DFT-HSE06 gives the (010) surface of SrCa4O5 (space group C2/m) (3.4 Å film) an electron affinity (EA) of 1.15 eV.

optB88-vdW predicts that a sheet of FeMoO4Cl (space group P4/nmm) (1 layer) (remark: not the ground state) has an electron affinity (EA) of 6.97 eV.

vdW-DF2 gives substitutional As on the S site (As_{S}) (site 3 of 3) in a sheet of In₂S₃ (1 in 12) (remark: doubtful) an electron affinity (EA) of 5.78 eV.

PBEsol+D3(BJ) predicts that the (010) surface of InAlPSb (space group Cc) (17.0 Å film) has an electron affinity (EA) of 3.93 eV.

DFT-r2SCAN predicts that the (110) facet of Cs₂SeCl₆ (space group Fm3̄m) (14.5 Å film) has an electron affinity (EA) of 4.12 eV.

DFT-HSE06 gives the (110) facet of Sr₂Zr₃O₈ (space group C2/m) (16.9 Å film) an electron affinity (EA) of 1.29 eV.

DFT-HSE06 gives a sheet of La2GeI2 (space group R-3m) (2 layers) an electron affinity (EA) of 4.36 eV.

DFT-PBEsol predicts that the (010) surface of Rb2TiBr4I2 (space group C2/m) (7.5 Å film) has an electron affinity (EA) of 4.83 eV.

DFT (LDA) predicts that the (110) facet of Zr₂N₂O (space group C2/m) (11.7 Å film) has an electron affinity (EA) of 3.61 eV.

DFT-r2SCAN gives the (101) facet of Tl₂MnCl₂Br₄ (space group I4/mmm) (5.7 Å film) an electron affinity (EA) of 5.91 eV.

DFT-r2SCAN predicts that the (112̄0) facet of ordered Ga₀.₂₅Al₀.₇₅As₀.₂₅Sb₀.₇₅ (space group P3m1) (8.5 Å film) has an electron affinity (EA) of 3.80 eV.

BLYP gives the (110) facet of AgBiF₄ (space group I4₁md) (10.8 Å film) an electron affinity (EA) of 3.59 eV.

DFT-PBEsol predicts that the (010) facet of ordered Hg₀.₂₅Zn₀.₇₅S₀.₂₅Te₀.₇₅ (space group Amm2) (8.5 Å film) has an electron affinity (EA) of 4.82 eV.

BEEF-vdW gives a two-dimensional (2D) nanosheet of LuH₂Br (space group R3̄m) (1 layer) an electron affinity (EA) of 3.37 eV.

rev-vdW-DF2 predicts that a sheet of rhombohedral CrCl3 (space group R-3) (1 layer) has an electron affinity (EA) of 4.99 eV.

HSE03 gives the (112̄0) facet of ordered Mg₀.₂Cd₀.₄Zn₀.₄Se (space group R3m) (4.1 Å film) an electron affinity (EA) of 3.38 eV.

HSE06+D3 predicts that a two-dimensional (2D) nanosheet of Bi₄Sb₂Se₄Te₅ (space group Cm) (2 layers) (remark: doubtful) has an electron affinity (EA) of 4.52 eV.

DFT-PBEsol predicts that the (101̄0) facet of Li₂TlAsI₆ (space group R3̄) (8.3 Å film) has an electron affinity (EA) of 4.70 eV.

DFT (LDA) gives the (001) surface of Rb2SrSnTe4 (space group I-42m) (11.9 Å film) an electron affinity (EA) of 4.34 eV.

DFT-r2SCAN predicts that the (010) facet of K₂HgCl₄ (space group C2/m) (4.2 Å film) has an electron affinity (EA) of 3.40 eV.

HISS+SOC gives the (112̄0) facet of LiNbO₂ (space group R3m) (10.1 Å film) an electron affinity (EA) of 2.31 eV.

DFT-r2SCAN predicts that the (100) surface of KPbF2Br (space group Cmcm) (5.9 Å film) has an electron affinity (EA) of 2.36 eV.

DFT-PBEsol gives the (110) surface of LiAlSe2 (space group I-42d) (10.3 Å film) an electron affinity (EA) of 3.52 eV.

DFT-HSE06 gives the (001) facet of WVO₄ (space group P4̄2₁m) (11.1 Å film) (remark: doubtful) an electron affinity (EA) of 5.08 eV.

DFT-HSE06 gives the (101) facet of Rb₂TeAt₆ (space group I4/m) (20.2 Å film) an electron affinity (EA) of 4.15 eV.

DFT-r2SCAN predicts that a two-dimensional (2D) nanosheet of CuC₃NH₄I has an electron affinity (EA) of 3.48 eV.

Experimentally, BiSeI (Pnma) has an electron affinity of 4.1 eV (film, UPS ionisation energy minus the measured optical gap). LAK predicts that a two-dimensional (2D) nanosheet of BiSeI (space group P2₁/m) (1 layer) has an electron affinity (EA) of 4.24 eV.

TM predicts that the (11-20) surface of Sc4C2SbTe (space group P-6m2) (6.9 Å film) has an electron affinity (EA) of 3.47 eV.

HSE06+D3(BJ) gives a two-dimensional (2D) nanosheet of AgC₄N₃ (space group Ima2) (2 layers) an electron affinity (EA) of 2.18 eV.

mBEEF predicts that the (100) facet of Gd2S3-type Sc₂O₃ (space group Pnma) (8.4 Å film) has an electron affinity (EA) of 3.53 eV.

SG4 predicts that the (100) surface of Cs2HgSnTe4 (space group I-42m) (13.5 Å film) has an electron affinity (EA) of 3.84 eV.

SCAN+rVV10 gives the (100) surface of CaPdBN (space group P4/nmm) (9.3 Å film) an electron affinity (EA) of 3.12 eV.